Crystal, Space group, Theory, Remark, Result, expt.
monoclinic AgZnGaS3, Cm, HSE06, -, "computed smallest direct band-gap energy E_g,dir 1.98 eV; computed band gap including spin-orbit coupling 1.93 eV", -
trigonal BiGaTeO6, P312, PBE0, -, "computed smallest direct band-gap energy E_g,dir 4.54 eV; computed band gap including spin-orbit coupling 3.72 eV; crystallographic density D_x 7.24 g/cm3; energy relative to competing phases -32 meV per atom", "band gap 3.49 eV (298 K, UV-vis diffuse reflectance)"
monoclinic TbTaO4 (terbium orthotantalate), P2/c, HSE06, 4f levels left out, "computed smallest direct band-gap energy E_g,dir 6.13 eV; computed band gap including spin-orbit coupling 5.67 eV", TbTaO4 (C2/c): band gap 4.0 eV (optical transmittance)
GaAlN2, Pmc21, HSE06, -, "computed smallest direct band-gap energy E_g,dir 4.38 eV; crystallographic density D_x 4.76 g/cm3; energy relative to competing phases 3 meV per atom", -
orthorhombic Cd5Te4S, Imm2, HSE06, -, "computed smallest direct band-gap energy E_g,dir 1.37 eV; computed band gap including spin-orbit coupling 1.16 eV", -
monoclinic LiBi4Nb3O14, C2/c, HSE06, -, "computed smallest direct band-gap energy E_g,dir 3.96 eV", band gap 3.0 eV
Zn5Te4Se, P3m1, HSE06, -, "computed smallest direct band-gap energy E_g,dir 1.51 eV", -
inverse perovskite Ca3SnO, -, HSE06, -, "computed smallest direct band-gap energy E_g,dir 0.37 eV; computed band gap including spin-orbit coupling 0.23 eV", -
orthorhombic SnGeO4, Cmmm, HSE06, -, "computed smallest direct band-gap energy E_g,dir 2.97 eV; computed band gap including spin-orbit coupling 2.97 eV", -
orthorhombic La4O4SeS2, Amm2, HSE06, -, "computed smallest direct band-gap energy E_g,dir 3.17 eV; computed band gap including spin-orbit coupling 3.13 eV", -
monoclinic CsTe4, P21/c, HSE06, -, "computed smallest direct band-gap energy E_g,dir 1.09 eV; crystallographic density D_x 5.03 g/cm3; energy relative to competing phases -8 meV per atom", -
tetragonal Ca3Ta2O8, I41/a, r2SCAN, -, "computed smallest direct band-gap energy E_g,dir 4.75 eV", -
HfGe2O6, C2/c, HSE06, -, "computed smallest direct band-gap energy E_g,dir 6.00 eV", -
tetragonal Cu2BeSiTe4, I-42m, HSEsol, -, "computed smallest direct band-gap energy E_g,dir 1.12 eV; computed band gap including spin-orbit coupling 0.64 eV; crystallographic density D_x 5.72 g/cm3; energy relative to competing phases 16 meV per atom", -
orthorhombic La2CuInS5, Pnma, HSE06, -, "computed smallest direct band-gap energy E_g,dir 1.96 eV; crystallographic density D_x 5.29 g/cm3; energy relative to competing phases 4 meV per atom", -
monoclinic GeSiTe3, P21/c, HSE06, -, "computed smallest direct band-gap energy E_g,dir 1.05 eV", -